Simulation summary

formula & symmetry & case & theory & remark & result & measured \\
\hline
eta-AuSn$_4$ & Ccce, #68 & (001)-plane biaxial strain: -2.25%, cell clamped out of plane & DFT (PBEsol) & - & average nearest-neighbour interatomic distance 2.820 Å; shortest Sn–neighbor distance in the first coordination shell 2.820 Å; distance from Sn to its farthest first-shell neighbor 2.966 Å & - \\
Re4S5Se3 & P3m1 & - & PBE+D3(BJ) & - & V/N 17.5 Å³/atom & - \\
InScO$_3$ & P6$_3$/mmc, #194 & - & DFT (PBEsol) & - & V/N 12.7 Å³/atom & - \\
ZrNbW$_2$N$_4$ & Pmm2, #25 & -1% isotropic strain within the (001) plane & PET-OMat-S (machine-learned potential) & - & total energy per atom referenced to zero strain 3.881 meV/atom; average in-plane normal stress (+ tensile, − compressive) -5.808 GPa & - \\
β-silicon nitride & - & - & DFT (PBE) & without LO-TO splitting & highest-frequency Γ mode without LO–TO splitting 1029 cm⁻¹ & highest zone-centre phonon 1047 cm⁻¹ (Raman) \\
In2AlAs2Bi & P3m1 & at 3 GPa & DFT (PBEsol) & - & computed E$_{gap}$ 0.00 eV & - \\
FeCoNi & P3m1, #156 & shear strain of +2.4% between the [0001] and [1-100] directions & DFT (r2SCAN) & - & net magnetization 1.79 μB per atom & unstrained Fe0.333Co0.333Ni0.333 (alloy, Fm-3m): saturation moment per atom 1.702 μB (5 K, SQUID magnetometry) \\
Zr$_3$TiO$_6$Te$_2$ & Pm, #6 & +0.8% isotropic strain within the (010) plane & DFT (r2SCAN) & - & distance from Te to its farthest first-shell neighbor 2.903 Å & - \\
Sn & Cmce & - & DFT (PBE) & - & V/N 28.0 Å³/atom & Sn (I41/amd): volume 27.05 Å³/atom (diffraction) \\
BeZn$_3$Te$_4$ & P3m1, #156 & shear strain of +3.6% between the [1-100] and [0001] directions & DFT (PBEsol) & - & average nearest-neighbour interatomic distance 2.549 Å; shortest Be–neighbor distance in the first coordination shell 2.444 Å; distance from Be to its farthest first-shell neighbor 2.538 Å & - \\
NaTiSi$_2$O$_6$ & C2/c, #15 & -0.75% [100] uniaxial strain & DFT (PBE) & - & largest local magnetic moment (spin contribution) 0.837 μB; total energy per atom referenced to zero strain 0.377 meV/atom; uniaxial stress (+ tensile, − compressive) -1.202 GPa & - \\
B$_5$N$_2$P$_3$ & Imm2, #44 & - & DFT (PBEsol) & - & CBM effective mass 0.33 m_0 & - \\